How well do first-principles methods describe monoclinic Tm2O3?

Bulk modulus. Calculations give 172 GPa with r2SCAN. Experiment gives 169 GPa (powder, pressure-volume equation of state).